Simulation summary

At the r2SCAN meta-GGA level, TiHfCN in P3m1 shows a lattice constant a of 3.091 Å, a c-axis length of 5.324 Å, a theoretical density of 9.514 g/cm^3 and a mean nearest-neighbour (NN) spacing of 2.203 Å.
According to DFT (PBEsol), ordered In₀.₇₅Ga₀.₂₅As in P4̄m2 (remark: without LO-TO splitting) has a top zone-centre optical mode of 240 cm-1.
At the PET-MAD-S 1.6 (machine-learned potential) level, TiTaRhAl in P4mm shows a c44 of 83.22 GPa, a Poisson's ratio (Voigt–Reuss–Hill average) of 0.337, a polycrystalline P-wave velocity of 5.015 km s⁻¹, an isotropic aggregate VS of 2.487 km s⁻¹ and a θD from the mean sound velocity of 332.9 K.
Experiment gives Ge (Fd-3m) at ambient pressure a volume of 22.64 Å³/atom (298 K, diffraction). At the DFT-LDA level, α-Ge (at 4 GPa) shows a cell volume per atom of 21.6 Å³ per atom.
At the DFT-LDA level, body-centered cubic Li (+1.6% biaxial strain parallel to (001), zero out-of-plane strain) shows a ρλ figure of merit for basal-plane transport of 9.155 10⁻¹⁶ Ω m², a c-axis resistivity–mean free path product of 9.149 10⁻¹⁶ Ω m², an energy relative to the unstrained structure of 0.913 meV/atom and an average in-plane stress (tensile positive) of 0.451 GPa.
According to DFT (PBEsol), RbYS2 in R-3m (+0.8% biaxial strain in the (0001) plane) has a c33 of 79.44 GPa, a c44 of 27.67 GPa, an energy relative to the unstrained structure of 1.001 meV/atom, an average in-plane stress (tensile positive) of 0.770 GPa, a Poisson's ratio (Voigt–Reuss–Hill average) of 0.238 and a polycrystalline P-wave velocity of 4.711 km s⁻¹.
According to DFT-LDA, LiYTe₂ (lithium yttrium telluride) in R3̄m (remark: without LO-TO splitting) has a top zone-centre optical mode of 230 cm-1.
At the DFT (PBEsol) level, InAl₂As₃ (indium aluminum arsenide) in P3m1 shows a GH of 34.37 GPa, a Hill Young's modulus EH of 87.87 GPa, a c11 of 118.2 GPa, a c12 of 42.97 GPa and a c13 of 36.06 GPa.
At the PET-OMAD-S (machine-learned potential) level, Sc₃SnC (scandium tin carbide) in Pm3̄m shows a compression modulus of 103 GPa.
According to DFT (PBE), Rb in I4/mmm has a near-Fermi-level density of states (DOS, window half-width ≈ 0.2 eV) of 0.887 states/eV per atom and an avg. Fermi velocity vF of 7.312 10⁵ m/s.
According to DFT (PBEsol), ordered CuI₀.₂₅Cl₀.₇₅ in P4̄3m (remark: doubtful) has an orientationally averaged electronic relative permittivity εr,∞ of 6.295 and a zero-frequency electronic refractive index (directional average) of 2.509.
According to DFT (PBEsol), MgAgAs-type AuScSn has a GH of 49.28 GPa, a Hill Young's modulus EH of 127.3 GPa, a c11 of 150.6 GPa, a c12 of 77.59 GPa, a c44 of 60.27 GPa and a Poisson's ratio (Voigt–Reuss–Hill average) of 0.292.